Calculated properties

hexagonal MnRuAs [No. 194] by r²SCAN -> formation energy -0.17 eV/atom
hexagonal Ca3Lu6Cu5Si5 [No. 187] by r²SCAN -> magnetic moment per atom 0.04 μB per atom
tetragonal SrCa2Cd2 [No. 127] by r²SCAN -> flat-surface solar absorptance 25 %, plasmonic quality factor −ε_1/ε_2 at 633 nm 1.79, reflectance at 633 nm 77 %, daylight transmittance at a film thickness of 10 nm 53 %
hexagonal bismuth fluoride (BiF3) [No. 194] by r²SCAN -> ρ 8.57 g/cc, energy relative to competing phases 40 meV atom⁻¹, cohesive energy E_c 3.80 eV/atom [experimental value: BiF3 (phase not stated): density 8.25 g/cm³ (293 K), cohesive energy 3.47 eV per atom (heats of formation)]
orthorhombic CuMg2I5 [No. 63] by r²SCAN+rVV10, averaged at 300 K -> average effective mass of holes 1.61 m_0
trigonal SrMg2P2 [No. 164] by r²SCAN -> formation energy -1.16 eV/atom
hexagonal BaCuSi [No. 194] by r²SCAN, for the best-conducting or the mean polarisation (remark: above a zero of ε1 at 0.88 eV that is too damped to count) -> lowest plasmon energy for the electric field along the most conductive direction or averaged over directions 2.74 eV
monoclinic gallium monosulfide (GaS) [No. 12] by r²SCAN+rVV10 (remark: without LO-TO splitting) -> highest optical phonon frequency at Γ 363 cm⁻¹ [experimental value: GaS (layered hexagonal, P63/mmc): highest zone-centre phonon 359 cm⁻¹ (Raman spectroscopy)]
hexagonal ScAuAl [No. 189] by r²SCAN -> V/N 18.4 A^3/atom
rhombohedral PdAgH [No. 160] by r²SCAN -> magnetic moment per atom 0.00 μB per atom
orthorhombic ordered Cs0.5Rb0.5CuO [No. 38] by HSE -> calculated electronic band gap 2.23 eV
orthorhombic PO2 [No. 62] by HSE -> formation energy -1.91 eV/atom